formula, space group, system, experiment, functional, remark, highest zone-center phonon [cm⁻¹]
CoSi, Pm-3m, on the lattice of OsSi, "unstrained CoSi (P213): highest zone-centre phonon 420 cm⁻¹ (single crystal, infrared reflectivity)", LDA, without LO-TO splitting, 105
tetragonal ordered Sc0.5Al0.5N, "P4/mmm, No. 123", -, -, PBEsol, without LO-TO splitting, 630
orthorhombic zirconium(IV) silicate, "Cmmm, No. 65", -, "ZrSiO4 (zircon, tetragonal, I41/amd): highest zone-centre phonon 1008 cm⁻¹ (Raman spectroscopy)", r2SCAN, without LO-TO splitting, 856
Ruddlesden-Popper distrontium titanate, -, "+1.5% equibiaxial strain in (100), other strain components zero", "unstrained Sr2TiO4 (I4/mmm): highest zone-centre phonon 578 cm⁻¹ (powder, Raman)", r2SCAN, without LO-TO splitting, 539
trigonal Pb3HgS4, "P3m1, No. 156", -, -, PET-OMat-S (machine-learned potential), without LO-TO splitting, 250
orthorhombic anhydrous magnesium chloride, "Cmcm, No. 63", -, -, PBE+D3(BJ), without LO-TO splitting, 365
hcp metallic silver, "P6_3/mmc, No. 194", -, -, PBE, without LO-TO splitting, 153
tetragonal LaYAl2O6, "P4/mmm, No. 123", -, -, MACE-MPA-0 (machine-learned potential), without LO-TO splitting, 738
monoclinic TiNb2TaC4, "P2/m, No. 10", +1.2% uniaxial strain parallel to [010], -, r2SCAN, without LO-TO splitting, 715
BAs, Fmm2, -, "BAs (zinc blende, F-43m): highest zone-centre phonon 698 cm⁻¹ (single crystal, 294 K, Raman spectroscopy)", r2SCAN+rVV10, without LO-TO splitting, 839
wurtzite SnC, P63mc, -, -, r2SCAN, without LO-TO splitting, 646
hexagonal BaLu2Ti, "P-6m2, No. 187", -, -, PET-MAD-S 1.6 (machine-learned potential), without LO-TO splitting, 215
tetragonal LiAgO, "I4/mmm, No. 139", -, -, PBE+D3, without LO-TO splitting, 689
rhombohedral Li8GeO6, "R-3, No. 148", -, -, rigid-ion Morse (force field), without LO-TO splitting, 795
Mg7La, P4/mmm, -1% biaxial strain in the (001) plane, -, PBEsol, without LO-TO splitting, 242
orthorhombic Co7Ni, "Pmm2, No. 25", -, -, MEAM (force field), without LO-TO splitting, 295
CuAu-I Ga0.5Al0.5As, -, +2% uniaxial strain parallel to [001], -, RPBE+D3, without LO-TO splitting, 367
monoclinic Na2MnFeF6, "C2/m, No. 12", -, -, PBE, not the ground state; without LO-TO splitting, 417
LaLuGa2O6, P4/mmm, -, -, SevenNet-0 (machine-learned potential), without LO-TO splitting, 754
tetragonal ordered Zn0.5Hg0.5S, "P-4m2, No. 115", +0.75% uniaxial strain parallel to [100], -, SevenNet-0 (machine-learned potential), without LO-TO splitting, 274
WC-type niobium(III) nitride, -, +2.25% biaxial strain parallel to (0001), -, PBEsol, without LO-TO splitting, 521
rhombohedral caesium hexafluoroantimonate, "R-3, No. 148", -, -, PBEsol, doubtful; without LO-TO splitting, 583
monoclinic AuPdCo2Ge4, "Pm, No. 6", -, -, PET-OMat-S (machine-learned potential), without LO-TO splitting, 263
cubic MnFe3, "Pm-3m, No. 221", +0.5% biaxial strain parallel to (001), -, MACE-MPA-0 (machine-learned potential), without LO-TO splitting, 162
rock-salt hafnium(IV) carbide, -, +1% biaxial strain parallel to (001), -, PET-OMAD-S (machine-learned potential), without LO-TO splitting, 412
rhombohedral scandium(III) fluoride, "R-3c, No. 167", -, "ScF3 (Pm-3m): highest zone-centre phonon 520 cm⁻¹ (powder, infrared absorption band)", PBE, without LO-TO splitting, 618
trigonal ZrSiCSn, "P3m1, No. 156", -, -, PET-OMat-S (machine-learned potential), doubtful: the cell's symmetry or starting geometry may have kept it from a lower structure; without LO-TO splitting, 838
hexagonal Ti4AlC2As, "P-6m2, No. 187", -, -, MACE-MPA-0 (machine-learned potential), without LO-TO splitting, 540
trigonal ordered AlAs0.5Sb0.5, "P3m1, No. 156", -, -, PBE, without LO-TO splitting, 344
hexagonal boron nitride, "P-6m2, No. 187", "[1-100], [0001] shear strain component = +1.5%", "unstrained BN (hexagonal, AA' stacking, P63/mmc): highest zone-centre phonon 1367 cm⁻¹ (infrared spectroscopy)", GFN1-xTB (tight binding), "doubtful: differences from other cells or methods may come from unequal k-meshes, smearings or other settings; without LO-TO splitting", 1255
NiAs-type aluminum monophosphide, -, +0.5% biaxial strain parallel to (0001), -, PET-OMat-S (machine-learned potential), without LO-TO splitting, 398
monoclinic ordered Cd0.5Zn0.5Cl2, "P2/m, No. 10", -, -, PBE+D3(BJ), without LO-TO splitting, 247